Calculated properties

Task: estimate the r2SCAN result for Mn5 Pt1 Sn2 (P-4m2).
Answer: volume 16.3 Å³ per atom

Experimentally, Na2WO4 (Fd-3m) has a volume of 13.59 Å³/atom (298 K, diffraction).
Q: What does PBE give for cubic Na2WO4?
A: The volume is 14.1 Å³ per atom.

Task: estimate the r2SCAN+rVV10 result for Ag1 Se4 Sn2 Y1 (Cmmm).
Answer: volume 25.3 Å³ per atom

Task: estimate the r2SCAN result for Gd1 Ir2 Pt3 (P6/mmm).
Answer: volume 17.8 Å³ per atom

Task: estimate the r2SCAN result for MAX-phase V2GaN.
Answer: volume 11.5 Å³ per atom

Q: What does r2SCAN give for Au3 Cs5 Pt1 (Cmcm)?
A: The volume is 42.3 Å³ per atom.

Q: What does r2SCAN+U give for Al1 Cr1 F6 (R-3)?
A: The volume is 11.2 Å³ per atom.

Q: What does r2SCAN+rVV10 give for Mg3 Mn1 S4 (P-43m)?
A: The volume is 22.3 Å³ per atom.

Q: What does r2SCAN+D4 give for (PH2Cl)(PCl3)(POCl3)·H2O (P1)?
A: The volume is 22.6 Å³ per atom.

Task: estimate the r2SCAN+U result for F15 Ni2 Pd3 Rb5 (R-3m).
Answer: volume 14.9 Å³ per atom

When LuIr (Pm-3m) is measured, the volume is 18.46 Å³/atom (diffraction).
Q: What does PBE give for CsCl-type LuIr?
A: The volume is 19.0 Å³ per atom.

Task: estimate the PBE result for B2 Ce1 Ta2 (Pmmn) (no spin).
Answer: volume 14.4 Å³ per atom

When KUVO6 (P21/c) is measured, the volume is 15.65 Å³/atom (diffraction).
Q: What does r2SCAN give for KUVO6 (Cmme)?
A: The volume is 19.8 Å³ per atom.

Task: estimate the r2SCAN+rVV10 result for Cu2NbPN4 (Pc).
Answer: volume 10.9 Å³ per atom

Q: What does r2SCAN give for BeSi(PO4)2 (C2)?
A: The volume is 12.3 Å³ per atom.

Q: What does r2SCAN give for Ni5Al3 (R-3m)?
A: The volume is 11.3 Å³ per atom.